Q: What does r2SCAN give for K2NaTa3O9 (P-3m1)?
A: The volume is 13 Å³ per atom.

Q: What does PBEsol give for the Ta-Co-Ni compound TaCoNi (No. 74)?
A: The volume is 12 Å³ per atom.

Task: estimate the HSE06 result for MgAs2 (magnesium arsenide) (No. 11).
Answer: volume 20 Å³ per atom

Q: What does HSE06 give for orthorhombic Cu2GeSe3 (Imm2)?
A: The volume is 22 Å³ per atom.
Experimentally, Cu2GeSe3 (Cc) has a volume of 21.48 Å³/atom (293 K, diffraction).